C1 Mo2 N2 Nb1 in Pm, (001) in-plane biaxial strain of -2.4% by DFT (PBE) → density of states within about 0.2 eV of the Fermi level 0.385 states/eV per atom
W3Mo intermetallic in P2/m by DFT (PBEsol) → density of states within about 0.2 eV of the Fermi level 0.493 states/eV per atom
HfZrSe4, sheet by PET-MAD-S 1.6 (machine-learned potential) (remark: without LO-TO splitting) → highest zone-center phonon 245 cm⁻¹
CaCl2 in P42/mnm, at 6 GPa by DFT (PBEsol) → theoretical smallest direct gap 5.219 eV; vs experiment: CaCl2 (Pnnm) at ambient pressure: band gap = 10.5 eV (single crystal, XPS and quantum yield)
rocksalt tantalum carbide by DFT (PBEsol) → density of states within about 0.2 eV of the Fermi level 0.308 states/eV per atom, mean Fermi velocity 9.814 10⁵ m/s
tungsten disulfide (WS2) in P63/mmc, +1% uniaxial strain parallel to [11-20] by RPBE → theoretical band gap 0.92 eV; vs experiment: unstrained WS2 (P63/mmc): band gap = 1.49 eV (scanning tunnelling spectroscopy)
Lu4InNbO10 (lutetium indium niobium oxide) in Cc by SevenNet-0+D3(BJ) (machine-learned potential) → volume 15.2 Å³ per atom
CePdGa6 in P4/mmm by DFT (r2SCAN) (remark: doubtful: the average over energy may be far from the value at the Fermi level itself, and can even change the other way) → density of states within about 0.2 eV of the Fermi level 0.689 states/eV per atom
C8 Pb1 Si7 in P3m1, -2% uniaxial strain parallel to [0001] by MACE-MPA-0 (machine-learned potential) → energy relative to the unstrained cell 5.963 meV/atom, uniaxial stress, positive in tension -8.401 GPa
Cd5 S1 Te4 in R3m, -0.8% uniaxial strain parallel to [11-20] by Stillinger-Weber (force field) → volume 31.9 Å³ per atom
TaNiAl2 intermetallic in I-4m2, +1% uniaxial strain parallel to [110] by DFT-LDA → volume 14.0 Å³ per atom
spinel MgTi2O4 by revPBE → density of states within about 0.4 eV of the Fermi level 0.586 states/eV per atom
Mg2GaAl3O8 (magnesium gallium aluminum oxide) in Cm, -0.75% uniaxial strain parallel to [010] by DFT (PBEsol) → longest distance from Al to its first shell of neighbours 2.060 Å, mean transverse strain 0.285 %
Fe2PdCu intermetallic in P3m1 by DFT (PBEsol) → density of states within about 0.2 eV of the Fermi level 0.926 states/eV per atom, mean Fermi velocity 2.950 10⁵ m/s, spin polarisation near the Fermi level -61.20 %, largest spin moment on one atom 2.686 μB
Ge2 Hf1 O8 Sn1 in I-4m2 by DFT (r2SCAN) → theoretical band gap 2.65 eV
Hg2SnS3 (mercury tin sulfide) in P-3m1 by PET-OMat-S (machine-learned potential) (remark: without LO-TO splitting) → highest zone-center phonon 186 cm⁻¹
Mn2 O7 Rb2 Sb2 in Imm2 by DFT (r2SCAN) → magnetic moment 0.61 μB per atom
cobalt (Co) in Fd-3m by DFT (PBE) → volume 11.5 Å³ per atom; vs experiment: Co (Fm-3m): volume = 11.17 Å³/atom (diffraction)
NbWO5 (niobium tungsten oxide) in Amm2 by CHGNet 0.3.0 (machine-learned potential) → lowest optical phonon at the zone centre (negative if imaginary) -73.57 cm⁻¹
InAlN2 (indium aluminum nitride) in P3m1, +1.5% uniaxial strain parallel to [0001] by MACE-MPA-0 (machine-learned potential) → energy relative to the unstrained cell 2.759 meV/atom, uniaxial stress, positive in tension 4.485 GPa
elpasolite Rb2NaYF6 in Fm-3m by DFT (r2SCAN) → electron effective mass 0.51 electron masses
δ′-niobium nitride by DFT (PBE) (remark: without LO-TO splitting) → highest zone-center phonon 641 cm⁻¹
Li2TaNbO6 (lithium tantalum niobium oxide) in C2/m by DFT-LDA → theoretical band gap 3.63 eV
NiFe intermetallic in R-3m by SevenNet-l3i5 (machine-learned potential) → volume 11.3 Å³ per atom; vs experiment: NiFe (P4/mmm): volume = 11.49 Å³/atom (diffraction)